Simulation summary

Task: estimate the r²SCAN result for FeNi₃Al₄ (P4/mmm, #123).
Answer: maximum integrated spin magnetization within an atomic sphere 2.30 μB

Q: What does r2SCAN+U give for Rb₂Cu₃(SeO₃)₄ (P-1, #2)?
A: The maximum integrated spin magnetization within an atomic sphere is 0.73 μB.

Task: estimate the r²SCAN result for Mo₂CoRu (I4/mmm, #139).
Answer: maximum integrated spin magnetization within an atomic sphere 1.12 μB

Q: What does r²SCAN give for La₂Fe₂Si₂C (C2/m, #12)?
A: The maximum integrated spin magnetization within an atomic sphere is 1.68 μB.

Q: What does r²SCAN give for TaMn₈Ru₃ (P3m1, #156)?
A: The maximum integrated spin magnetization within an atomic sphere is 2.99 μB.

Task: estimate the r²SCAN result for FePd4Zn3 (P4/mmm).
Answer: maximum integrated spin magnetization within an atomic sphere 3.36 μB

Task: estimate the r2SCAN+U result for Cu₃Nb₂O₈ (P-1, #2).
Answer: maximum integrated spin magnetization within an atomic sphere 0.72 μB
Measurements on Cu3Nb2O8 (P-1) find an ordered moment of 0.69 μB (triclinic, polar helicoidal magnetic phase, powder, for Cu, 1.6 K).

Q: What does r²SCAN give for U2ScB6C3 (P6/mmm)?
A: The maximum integrated spin magnetization within an atomic sphere is 1.56 μB.

Q: What does r2SCAN+U+rVV10 give for HgMnI₃ (P-1, #2)?
A: The maximum integrated spin magnetization within an atomic sphere is 4.48 μB.

Task: estimate the r²SCAN result for FeRh2Se4 (C2/m).
Answer: maximum integrated spin magnetization within an atomic sphere 3.25 μB

Task: estimate the r2SCAN+U result for Cs₄Ag₃CuF₁₂ (Im-3m, #229).
Answer: maximum integrated spin magnetization within an atomic sphere 1.13 μB

Q: What does r²SCAN give for Mg₂CrPt₉ (P4/mmm, #123)?
A: The maximum integrated spin magnetization within an atomic sphere is 3.05 μB.

Q: What does r²SCAN give for MnGeO (P1, #1)?
A: The maximum integrated spin magnetization within an atomic sphere is 3.75 μB.

Q: What does r2SCAN+U give for BiNiTaO₆ (P4₂nm, #102)?
A: The maximum integrated spin magnetization within an atomic sphere is 1.71 μB and the energy by which the best altermagnetic configuration is favored over the best non-altermagnetic one is -3.6 meV per magnetic atom.

Q: What does r²SCAN give for AcMgOsO6 (P312)?
A: The maximum integrated spin magnetization within an atomic sphere is 0.43 μB.

Q: What does r²SCAN give for MnFe₂Co₃Sn₆ (P2/m, #10)?
A: The maximum integrated spin magnetization within an atomic sphere is 3.22 μB.

Task: estimate the r2SCAN+rVV10 result for CoNSe (C2/m, #12).
Answer: maximum integrated spin magnetization within an atomic sphere 1.82 μB

Q: What does r²SCAN give for Sr2Cu2CoO2Se2 (I4/mmm)?
A: The maximum integrated spin magnetization within an atomic sphere is 2.39 μB.

Task: estimate the r²SCAN result for Gd₃GaS₆ (Cmc2₁, #36).
Answer: maximum integrated spin magnetization within an atomic sphere 6.97 μB, splitting between spin-up and spin-down bands averaged over the top 1 eV of filled states 0.009 eV, average spin splitting in the lowest 1 eV of unoccupied states 0.006 eV and energy by which the best altermagnetic configuration is favored over the best non-altermagnetic one 0.0 meV per magnetic atom

Task: estimate the r²SCAN result for HfMn₁₂ (C2, #5).
Answer: maximum integrated spin magnetization within an atomic sphere 3.68 μB, splitting between spin-up and spin-down bands averaged over the top 1 eV of filled states 0.059 eV, average spin splitting in the lowest 1 eV of unoccupied states 0.034 eV and maximum spin polarisation of the current 9 %

Task: estimate the r²SCAN result for KGdO₂ (R-3m, #166).
Answer: maximum integrated spin magnetization within an atomic sphere 6.86 μB

Task: estimate the r2SCAN+rVV10 result for Na₃Ca₂UTe₆ (C2/m, #12).
Answer: maximum integrated spin magnetization within an atomic sphere 1.70 μB

Q: What does r2SCAN+rVV10 give for BaCrSe₃ (C222₁, #20)?
A: The maximum integrated spin magnetization within an atomic sphere is 2.68 μB and the energy by which the best altermagnetic configuration is favored over the best non-altermagnetic one is -33 meV per magnetic atom.

Q: What does r2SCAN+U give for MgFeP₄O₁₂ (C2/c, #15)?
A: The maximum integrated spin magnetization within an atomic sphere is 3.46 μB, the splitting between spin-up and spin-down bands averaged over the top 1 eV of filled states is 0.002 eV and the average spin splitting in the lowest 1 eV of unoccupied states is 0.012 eV.

Task: estimate the r²SCAN result for BaCo₆Ga₁₂ (R-3m, #166).
Answer: maximum integrated spin magnetization within an atomic sphere 0.79 μB

Task: estimate the r2SCAN+rVV10 result for RbTl₃Pu₂Se₆ (C2/m, #12).
Answer: maximum integrated spin magnetization within an atomic sphere 4.55 μB

Task: estimate the r²SCAN result for Hf3NbFe2 (P4/mmm).
Answer: maximum integrated spin magnetization within an atomic sphere 1.24 μB

Task: estimate the r²SCAN result for Gd₂Mo₂C₃ (C2/m, #12).
Answer: maximum integrated spin magnetization within an atomic sphere 6.96 μB

Task: estimate the r2SCAN+U result for Bi₃MoO₇ (C2, #5).
Answer: maximum integrated spin magnetization within an atomic sphere 0.48 μB and energy by which the best altermagnetic configuration is favored over the best non-altermagnetic one -25 meV per magnetic atom

Task: estimate the r²SCAN result for NaGdTiO4 (P4/nmm).
Answer: maximum integrated spin magnetization within an atomic sphere 6.84 μB

Q: What does r²SCAN give for Heusler Ir₂MnAl?
A: The maximum integrated spin magnetization within an atomic sphere is 3.77 μB.

Q: What does r²SCAN give for AgRu(PO4)2 (C2/m)?
A: The maximum integrated spin magnetization within an atomic sphere is 1.29 μB.